AgZnCdAlS4 (I-4) by PBEsol → ΔE_f -0.7 eV per atom
Y2HfN3 (I4/mmm) by HSE06 → electronic density of states near the Fermi level (within about 0.4 eV) 0.152 states/eV per atom
FeNi5 (Amm2), neutral vacancy on the nickel sublattice (VNi) (site 1 of 5), 36-atom cell by r2SCAN → electronic density of states near the Fermi level (within about 0.4 eV) 0.970 states/eV per atom, spin polarization near E_F -69.50 %, net μ_spin per cell 37.95 μ_B, maximum site-projected spin moment 3.080 μ_B
W6Mo (Fmmm) by r2SCAN → V/N 16 Å³ per atom
Sr3Mg3Sn2O (P1) by PBEsol → bulk modulus B_0 36 GPa
Sc5SnBi4 (I4/m) by r2SCAN+D3(BJ)+SOC (remark: doubtful: it includes the strain energy of another functional's geometry) → ΔE_f -0.8 eV per atom
La3Ni7Cu2(100) slab (C2/m), 12.3 Å film by PBEsol → surface energy per unit area 1.5 J/m2
In7GaP6Sb2 (Cm), neutral vacancy on the indium sublattice (VIn) (site 2 of 5), 32-atom cell by r2SCAN → average nearest-neighbor outward relaxation at the defect site -0.662 Å, maximum host-atom displacement 2.393 Å
ScNbSi (I4/mmm) by PBEsol → V/N 18 Å³ per atom
CoCu3In6(11-20) slab (P3m1), 4.5 Å film by r2SCAN+rVV10 → work function φ 4.3 eV
WCr2BiO8 (Cmmm), neutral W-on-Cr antisite, 24-atom cell, from the pure elements by HSE06 (remark: doubtful: it includes the strain energy of another functional's geometry) → defect formation enthalpy ΔH_f -0.9 eV
BeZnS2 (Pmn2_1) by LDA (remark: doubtful) → direction-averaged hole mass m_h (harmonic mean) 0.727 mₑ
LaIr2Zn2B (P4/mmm), neutral vacancy on the lanthanum sublattice (VLa), 24-atom cell by r2SCAN → electronic density of states near the Fermi level (within about 0.4 eV) 0.341 states/eV per atom
ScPdNiGa(110) slab (F-43m), 10.9 Å film by PBEsol → surface energy per unit area 1.4 J/m2
Fe2O3 (R-3c) by PBEsol → electronic density of states near the Fermi level (within about 0.2 eV) 0.791 states/eV per atom, spin polarization near E_F -98.54 %, maximum site-projected spin moment 0.939 μ_B; vs experiment: Fe2O3 (α, corundum, R-3c): ordered moment 5 μB (for Fe)
SbTeBr (P3m1), sheet, 2 layers by HSE06+D3(BJ) → theoretical direct band gap 1.226 eV, direction-averaged hole mass m_h (harmonic mean) 0.843 mₑ
Ti4VC2N3 (R3m), tin substituting for titanium (Sn(Ti)) (site 1 of 4), 1 in 16 by HSE06 → electronic density of states near the Fermi level (within about 0.4 eV) 0.267 states/eV per atom
NaAlPb2O6 (R3), lithium substituting for sodium (LiNa), 1 in 4 by PBEsol → theoretical width of the largest electronic gap close to E_F 0.715 eV, theoretical HOMO-LUMO gap 0.715 eV
AgAl8 (I4/mmm), (100) surface, 12.8 Å film by PBEsol → surface energy per unit area 1.2 J/m2
UO2Cl, sheet by HSE06 → maximum site-projected spin moment 1.051 μ_B
BaLaZnNbO6 (P1), neutral vacancy on the oxygen sublattice (VO) (site 5 of 6), 40-atom cell by HSE06 → maximum host-atom displacement 0.658 Å
MgCd4S3Se2(11-20) slab (R3m), 8.3 Å film by r2SCAN+D3(BJ) → surface energy per unit area 0.5 J/m2
Sc4IrNiCu2 (R-3m), neutral vacancy on the iridium sublattice (VIr), 32-atom cell by r2SCAN+SOC → electronic density of states near the Fermi level (within about 0.4 eV) 0.654 states/eV per atom
Ca3MgO4 (Cmmm), indium substituting for magnesium (InMg), 1 in 4 by TPSSh (remark: doubtful: the run may have ended in a false, metastable or unconverged electronic or spin state) → theoretical width of the largest electronic gap close to E_F 2.883 eV, theoretical HOMO-LUMO gap 0.000 eV, net μ_spin per cell 0.500 μ_B, maximum site-projected spin moment 0.170 μ_B
V2Se (P4/nmm), freestanding sheet, 3 layers by LDA → work function φ 4.3 eV
Mg7Sc (I4/mmm), neutral vacancy on the magnesium sublattice (VMg) (next to 12 Mg), 72-atom cell, Mg-rich by r2SCAN → defect formation enthalpy ΔH_f 1.1 eV
Au5Ag6Sn (Immm), (001) surface, 12.3 Å film by r2SCAN → surface energy per unit area 1.1 J/m2
Ag2Cu3(110) slab (P4/nmm), 8.1 Å film by r2SCAN → average nearest-neighbor distance 2.549 Å, slab thickness d between the centres of the outermost atoms 6.179 Å, shortest interatomic distance 2.384 Å
thortveitite-type Mn2P2O7, gold substituting for manganese (AuMn), 1 in 8 by PBEsol (remark: not the ground state) → theoretical width of the largest electronic gap close to E_F 1.518 eV, theoretical HOMO-LUMO gap 0.000 eV
Ta2WMo2S10 (Cm), freestanding sheet, 2 layers by r2SCAN+D3(BJ) → work function φ 6.0 eV
Y2ScAu(010) slab (Imm2), 12.7 Å film by LDA (VWN) (remark: doubtful: it includes the strain energy of another functional's geometry) → surface energy per unit area 1.1 J/m2
In3PAs2(10-10) slab (P-3m1), 13.7 Å film by MS-B86bl → theoretical electronic band gap 0.0 eV; vs experiment: bulk In3PAs2 (alloy, F-43m): band gap 0.7 eV (0 K, transmission edge and photoluminescence)